Calculated properties

When pyrite-type cobalt ditelluride is calculated with PET-OMat-S (machine-learned potential), the mean atomic volume is 21 Å³/atom. In the lab, CoTe2 (Pnnm) shows a volume of 21.60 Å³/atom (diffraction). When intermetallic Y3ScAg4 (Im-3m) is calculated with PBEsol, the ΔEf is -0.3 eV per atom. We ran HSE06+D3 on Sn3S2Se4 (P-3m1) and found that its lattice parameter a is 3.758 Å, its lattice parameter c is 18.75 Å, its mass per unit volume is 5.328 g/cm³, its avg. NN distance rNN is 2.642 Å, its minimum first-shell distance around S is 2.592 Å and its maximum distance from S to its first-shell neighbors is 2.592 Å. We ran HSE06 on beta-dimagnesium silicide (-1.2% [001] uniaxial strain) and found that its softest optical mode frequency at q = 0 (negative if unstable) is 262.3 1/cm. We ran r2SCAN+D3(BJ)-ATM on Sc6AlGaSi4 (C2/m) and found that its ΔEf is -0.8 eV per atom. We ran PBEsol on SrGaB2O6 (R-3) ((0001)-plane biaxial strain: -1%) and found that its mean atomic volume is 11 Å³/atom. We ran rVV10 on H2AlCl5 (P1) (remark: without LO-TO splitting) and found that its highest-frequency Γ mode without LO–TO splitting is 2654 1/cm. When yttrium scandium gold germanide (YScAu2Ge2) (P3m1) is calculated with SevenNet-l3i5 (machine-learned potential), the softest optical mode frequency at q = 0 (negative if unstable) is 62.36 1/cm. When ordered Hg0.2Zn0.8Te (I-4m2) (sheared by +1.2% between the [100] and [001] axes) is calculated with PBEsol, the E_strain is 0.380 meV per atom and the shear stress is 0.348 GPa. When NaCl-type indium(II) selenide ((001)-plane biaxial strain: +0.75%) is calculated with r²SCAN (remark: doubtful: the k-mesh, or the interpolation on it, may be too coarse), the E_strain is 0.671 meV per atom and the mean in-plane normal stress in the tension-positive convention is 0.593 GPa. When SiSe2 (P3221) is calculated with LDA, the calculated minimum direct band gap is 1.498 eV. We ran TASK on lanthanum gallium selenide (LaGaSe2) (P21) and found that its calculated minimum direct band gap is 1.349 eV. We ran GAM on intermetallic MgZnGa (F-43m) and found that its calculated energy gap is 0.0 eV. We ran PBEsol on aluminium antimonide ((110)-plane biaxial strain: +1.5%) and found that its E_strain is 4.332 meV per atom and its mean in-plane normal stress in the tension-positive convention is 1.587 GPa. When ordered Sn0.5Ge0.5S0.5Se0.5 (Cm) is calculated with AFQMC, the E_coh is 3.603 eV per atom. We ran PBEsol on thorium thallium fluoride (ThTl2F6) (P-62m) and found that its ΔEf is -3.1 eV per atom. We ran r2SCAN+D4 on Ba4As2HBr (R-3m) (remark: without LO-TO splitting) and found that its highest-frequency Γ mode without LO–TO splitting is 658 1/cm. When Ba3Lu2O7 (I4/mmm) (at 6 GPa) is calculated with HSE06, the electronic DOS in a window of about ±0.4 eV centered on the Fermi energy is 0.560 states/eV per atom. When Ag2CdGeTe4 (I-42m) is calculated with r²SCAN, the ω_max(Γ) of the simulation cell is 219.6 1/cm. We ran HSE06+BSE on hydrogen fluoride (Cmc21) (P = 1 GPa) and found that its binding energy of the first direct exciton is 2.384 eV, its optical gap (lowest bright exciton) is 8.537 eV and its refractive index at 589 nm including excitonic effects is 1.365. We ran r²SCAN on Mg3SeO2 (Cmc21) and found that its directionally averaged hole effective mass (harmonic mean) is 1.834 m0 and its ω_max(Γ) of the simulation cell is 554.2 1/cm. We ran r²SCAN on NiAu4Ag (P4/mmm) (+1.5% shear strain between [100] and [001]) and found that its softest optical mode frequency at q = 0 (negative if unstable) is 45.37 1/cm. When intermetallic MgPd5 (Cmmm) is calculated with PET-OMat-S (machine-learned potential) (remark: without LO-TO splitting), the highest-frequency Γ mode without LO–TO splitting is 252 1/cm. We ran MS-PBEl on MgMoRu2 (P4/mmm) and found that its ΔEf is 0.0 eV per atom. When LiSrCuClF5 (P1) is calculated with PBEsol, the ω_max(Γ) of the simulation cell is 461.3 1/cm, the largest atomic spin magnetic moment is 1.048 μ_B and the ΔH_mix relative to LiSrCuF6 (P312) and LiSrCuCl6 (P312) is 3.051 meV per atom. When potassium bismuth fluoride (K2BiF6) (P-3m1) is calculated with HSE06, the C44 is 7.38 GPa, the ω_max(Γ) of the simulation cell is 488.2 1/cm, the νH is 0.321, the polycrystalline longitudinal sound velocity is 2.856 km s⁻¹, the polycrystalline shear wave velocity is 1.467 km s⁻¹ and the ΘD (elastic) is 189.4 K. When MnP-type nickel monogermanide is calculated with PBEsol, the mean atomic volume is 13 Å³/atom. As measured, it has a volume of 13.40 Å³/atom (diffraction). When cinnabar-type CdTe (P3121) (-0.5% uniaxial strain along [1-100]) is calculated with LDA, the mean atomic volume is 28 Å³/atom. As measured, unstrained CdTe (F-43m) has a volume of 34.01 Å³/atom (diffraction). When intermetallic Mn6MoW2 (Fmmm) is calculated with PBEsol (remark: doubtful: it relaxed to a cell whose proportions differ from the given one's by over 8%), the electronic DOS in a window of about ±0.4 eV centered on the Fermi energy is 1.466 states/eV per atom, the near-EF spin polarization is 56.90 %, the ω_max(Γ) of the simulation cell is 239.3 1/cm, the largest atomic spin magnetic moment is 1.308 μ_B and the ΔH_mix relative to Mn2Mo (I4/mmm) and Mn2W (I4/mmm) is 1.182 meV per atom. We ran PET-MAD-S 1.6 (machine-learned potential) on SnSiGe2 (P3m1) and found that its mean atomic volume is 25 Å³/atom. When ordered CdAl0.5In1.5O4 (R-3m) is calculated with PBEsol (remark: doubtful), the mean high-frequency relative permittivity is 4.762 and the n_avg (long-wavelength limit, mean over directions) is 2.182. We ran r²SCAN on NaAg2TlCl6 (R3) and found that its ΔEf is -1.0 eV per atom.